Simulation summary

calcium indium silicide CaIn$_{2}$Si$_{2}$ (space group P4mm), +1.5% [001] uniaxial strain
functional: r²SCAN
calculated band gap: 0.00 eV

cobalt nickel silicide CoNi$_{3}$Si$_{4}$ (space group R3), (0001) biaxial strain, ε$_{∥}$ = +3%, ε$_{⊥}$ = 0
functional: GGA-PBE
mean distance to the nearest neighbour: 2.392 Å
shortest distance from Ni to its first shell of neighbours: 2.412 Å
longest distance from Ni to its first shell of neighbours: 2.846 Å

In3PBi2 (space group P3m1)
functional: r2SCAN+SOC
remark: doubtful: it includes the strain energy of another functional's geometry
energy of formation: -0.09 eV/atom

platinum iridium silicide PtIrSi$_{2}$ (space group Pmn2$_{1}$)
functional: GGA-PBEsol
density of states within about 0.2 eV of the Fermi level: 0.132 states/eV per atom

PtCo2Ni (space group P3m1)
functional: DFT-LDA
density of states within about 0.2 eV of the Fermi level: 0.894 states/eV per atom
mean Fermi velocity: 3.519 10⁵ m/s
spin polarisation near the Fermi level: -57.91 %
largest spin moment on one atom: 1.723 μB

LaRu2Ge2 (space group I4/mmm), +2% biaxial strain in the (110) plane
functional: MACE-MPA-0 (machine-learned potential)
energy relative to the unstrained cell: 11.18 meV/atom
mean in-plane stress, positive in tension: 4.470 GPa

tin zirconium sulfide SnZrS$_{2}$ (space group R$\bar{3}$m), under an applied pressure of 2 GPa
functional: LDA (VWN)
density of states within about 0.2 eV of the Fermi level: 0.556 states/eV per atom
mean Fermi velocity: 5.468 10⁵ m/s

copper manganese bromide Cu$_{2}$MnBr$_{6}$, two-dimensional crystal, +0.75% in-plane biaxial strain
functional: PET-OMat-S (machine-learned potential)
energy relative to the unstrained cell: 0.269 meV/atom
mean in-plane stress, positive in tension: 0.131 N/m

orthorhombic BaI2 (space group Pnma), +1.5% uniaxial strain along [100]
functional: GGA-PBE
longest distance from Ba to its first shell of neighbours: 3.650 Å
mean transverse strain: -0.531 %

AuI (space group P63mc)
functional: MACE-MPA-0+D3(BJ) (machine-learned potential)
lowest optical phonon at the zone centre (negative if imaginary): 19.59 cm⁻¹

Sr2FeNiO6 (space group P4/mmm)
functional: GGA-PBE
calculated band gap: 0.00 eV

AuBr (space group P42/ncm), -1.6% biaxial strain in the (001) plane
functional: SevenNet-0+D3(BJ) (machine-learned potential)
volume: 26.8 Å³/atom
experiment: unstrained AuBr (P42/ncm): volume 28.02 Å³/atom (diffraction)

Li2Ga2SiGe3O12 (space group P1)
functional: MACE-MPA-0 (machine-learned potential)
lowest optical phonon at the zone centre (negative if imaginary): 68.59 cm⁻¹

Sn2Mo3Ge5 (space group I-4m2)
functional: GGA-PBE
calculated band gap: 0.00 eV

ordered Ga$_{0.75}$Al$_{0.25}$P (space group Cm)
functional: r2SCAN+D3(BJ)
remark: doubtful
mean electron mass: 0.33 m_e

tantalum titanium nickel silicide TaTi$_{2}$Ni$_{2}$Si$_{3}$ (space group Pm)
functional: GGA-PBEsol
density: 7.236 g/cm³
mean distance to the nearest neighbour: 2.390 Å
lattice constant a: 4.425 Å
lattice constant b: 3.470 Å
lattice constant c: 7.171 Å
β of the conventional cell: 94.64 °